DFT results

compound	symmetry	system	theory	remark	result	lab value
AlGaBAs$_{3}$	#44	-	LAK	-	computed energy gap 1.21 eV	-
tetragonal Pt$_{2}$Si	-	-2% uniaxial deformation along [001]	r2SCAN+SOC	-	atomic volume 15.3 Å³ per atom	unstrained Pt2Si (I4/mmm): volume = 15.49 Å³/atom (diffraction)
Al$_{2}$Pt$_{4}$TiSc	#123	lattice parameters set to ScTiNi$_{4}$Al$_{2}$ values	r2SCAN	-	density of states N(E) averaged over approximately E$_{F}$ ± 0.2 eV 0.515 states/eV per atom	-
ZnTiB	#164	-	r2SCAN	-	density of states N(E) averaged over approximately E$_{F}$ ± 0.2 eV 0.320 states/eV per atom; Drude plasma energy ħω_p averaged over directions 3.613 eV; in-plane Drude plasma frequency 4.073 eV; unscreened plasma frequency along c 2.444 eV; ⟨ρλ⟩ (orientational average) 17.18 10⁻¹⁶ Ω m²; resistivity–mean free path product in the basal plane 13.46 10⁻¹⁶ Ω m²	-
1T-SnSe$_{2}$	-	1 GPa	rVV10	doubtful: the gap is so narrow that the bands may be crossed or inverted	computed energy gap 0.03 eV	SnSe2 (P-3m1): band gap = 1.03 eV (n-type)
Rh$_{4}$YMg	#216	-	r2SCAN+rVV10	-	atomic volume 16.6 Å³ per atom	-
chalcopyrite GaLiSe$_{2}$	-	-	PBEsol	-	hole eff. mass (directional harmonic avg.) 0.430 mₑ; VRH shear modulus G 17.07 GPa; E$_{Hill}$ 44.63 GPa; C11 54.12 GPa; C12 25.58 GPa; C13 34.09 GPa	-
ZnCdSSe	#156	biaxial ε$_{∥}$ = -2.4%, (0001) plane	r2SCAN	-	lowest zone-centre optic mode frequency (negative when imaginary) 24.91 1/cm	-
CoIrNb	#194	12 GPa	r2SCAN+SOC	-	atomic volume 13.3 Å³ per atom	-
CuAuSrGe$_{2}$	#119	+2.25% equibiaxial strain in (001), other strain components zero	r2SCAN	without LO-TO splitting	maximum zone-center phonon frequency (no LO-TO splitting) 190 1/cm	-
AlCo$_{2}$FeC	#123	-	PBEsol	-	C13 125.3 GPa; C33 520.4 GPa; C44 121.3 GPa; max. atomic spin moment m$_{s}$ 0.388 μ_B; isotropic Poisson ratio (VRH) 0.266; longitudinal wave velocity of the polycrystalline aggregate 7.932 km s⁻¹	-
Fe$_{3}$O$_{4}$	#227	5 GPa	r2SCAN	-	density of states N(E) averaged over approximately E$_{F}$ ± 0.4 eV 0.455 states/eV per atom; spin polarisation in the vicinity of the Fermi level -99.73 %; max. atomic spin moment m$_{s}$ 3.953 μ_B	Fe3O4 (Fd-3m) at ambient pressure: ordered moment = 3.6 μB (single crystal, for Fe, 298 K, B (octahedral) site, possibly 1.2% Ti, room temperature uncertain)
Sc$_{3}$Sb	#223	-	PBEsol	-	density of states N(E) averaged over approximately E$_{F}$ ± 0.2 eV 1.394 states/eV per atom; VRH shear modulus G 38.77 GPa; E$_{Hill}$ 98.25 GPa; C11 141.1 GPa; C12 34.86 GPa; C44 31.33 GPa	-
Bi$_{2}$BaO$_{4}$	#12	1.5 GPa	HSE06+D3(BJ)	-	atomic volume 17.5 Å³ per atom	-
SnAs$_{2}$Se$_{4}$	#166	-	rVV10	-	C44 31.39 GPa; isotropic Poisson ratio (VRH) 0.251	-
Tl$_{2}$TeSeO$_{6}$F$_{2}$	#6	-	SevenNet-l3i5+D3(BJ) (machine-learned potential)	-	frequency of the highest optical mode at Γ in the computed cell 750.6 1/cm	-